With LDA, we obtain for MgYCuGa (F-43m) a near-Fermi-level density of states (DOS, window half-width ≈ 0.2 eV) of 0.339 states/eV per atom and a mean magnitude of the group velocity on the Fermi surface of 7.398 10⁵ m/s.
With r²SCAN, we obtain for ordered In0.5Ga0.5As0.75Sb0.25 (P3m1) (+1% biaxial strain in the (0001) plane) (remark: without LO-TO splitting) a maximum zone-center phonon frequency (no LO-TO splitting) of 249 cm^-1.
With r²SCAN, we obtain for V2MoRu (Fm-3m) an intrinsic resistivity at 300 K of 15.0 uOhm cm.
Calculations on zinc blende boron monophosphide (F-43m) (-1% biaxial strain in the (110) plane) with HSE yield a theoretical lowest direct bandgap of 4.253 eV. Experiment gives BP (F-43m) a smallest direct gap of 4.25 eV (film, photo- and electroreflectance).
Calculations on ZnTi2Hf (P4/mmm) with HSE yield a near-Fermi-level density of states (DOS, window half-width ≈ 0.2 eV) of 0.776 states/eV per atom, a mean magnitude of the group velocity on the Fermi surface of 2.875 10⁵ m/s, a VRH shear modulus G of 64.45 GPa, a Hill Young's modulus EH of 162.9 GPa, a Voigt-Reuss-Hill Poisson ratio ν_VRH of 0.264 and a longitudinal wave speed cL in a polycrystal of 5.041 km/s.
With HSEsol, we obtain for orthorhombic osmium diboride (Pmmn) (+1% biaxial strain in the (001) plane) an atomic volume of 9.1 Å³ per atom. Experiment gives unstrained OsB2 (Pmmn) a volume of 9.18 Å³/atom (diffraction).
Calculations on ZrIrSb (F-43m) with LDA (remark: without LO-TO splitting) yield a maximum zone-center phonon frequency (no LO-TO splitting) of 209 cm^-1.
With r²SCAN, we obtain for Ag4Au (I4/m) (at 2.5 GPa) (remark: without LO-TO splitting) a maximum zone-center phonon frequency (no LO-TO splitting) of 155 cm^-1.